Crystal & Space group & System & Method & Remark & Result & lab value \\
\hline
Pb1 Se2 & Pnnm & - & GW (G0W0@HSE06) & - & calculated band gap 1.10 eV & - \\
MgSnSi2O6 & - & sheet & DFT-LDA & doubtful & ionization potential 4.95 eV & - \\
full-Heusler Sr2AuBi & - & - & DFT (PBEsol) & - & conduction-band effective mass 0.11 m0 & - \\
Ba1 Ge2 Ni2 Si2 Sr1 Zn2 & C222 & (1+1) SL & r2SCAN meta-GGA & - & mean interatomic distance between silicon and its 5 nearest neighbouring atoms 2.426 angstrom & - \\
Ba1 Bi1 H1 Zn1 & P3m1 & - & GLLB-SC & - & conduction-band effective mass 0.03 m0 & - \\
As5 P5 Sb2 & Pc & (2+2) SL & PET-OMAD-S (machine-learned potential) & - & volume per atom 21.3 Å3/atom & - \\
Co1 Mn1 Ni1 Pd1 & R-3m & (2+2) SL & r2SCAN meta-GGA & - & D(E) averaged from about 0.4 eV below to about 0.4 eV above E_F 0.779 states/eV per atom; spin polarization ratio near the Fermi energy -56.72 %; largest local magnetic moment (spin contribution) 3.699 μ_B & - \\
Pd1 Sc1 & Pm-3m & - & DFT (PBEsol) & - & volume per atom 17.4 Å3/atom & volume = 17.69 Å³/atom (diffraction) \\
In1 Sc1 Te2 & P-6m2 & (4+4) SL & optPBE-vdW & - & volume per atom 30.7 Å3/atom & - \\
HfZrRh2Pd2Ag2 & Pmmm & 1 + 1 superlattice & DFT-LDA & - & D(E) averaged from about 0.4 eV below to about 0.4 eV above E_F 0.327 states/eV per atom & - \\
Mo5 Nb2 W5 & P2/m & (1+1) SL & r²SCAN+SOC & - & D(E) averaged from about 0.4 eV below to about 0.4 eV above E_F 0.444 states/eV per atom & - \\
Cr1 Fe1 In1 Y2 & Pmmm & (1+1) SL & DFT (PBEsol) & - & E_form -0.09 eV per atom & - \\
Pb1 S1 Se1 & P4/mbm & (1+1) SL & N12-SX & - & calculated band gap 0.45 eV & - \\
Co1 Cu3 Mg4 & P4/mmm & - & DFT (PBEsol) & - & magnetic moment per atom 0.11 μB per atom & - \\
Ge1 Se4 Sn1 & I-4 & (3+3) SL & HSE06 hybrid DFT & - & calculated band gap 2.40 eV & - \\
Ni1 Pd1 Pt1 Ta1 & P4/nmm & (1+1) SL & EAM (force field) & doubtful: it relaxed to a cell whose proportions differ from the given one's by over 8% & volume per atom 14.6 Å3/atom & - \\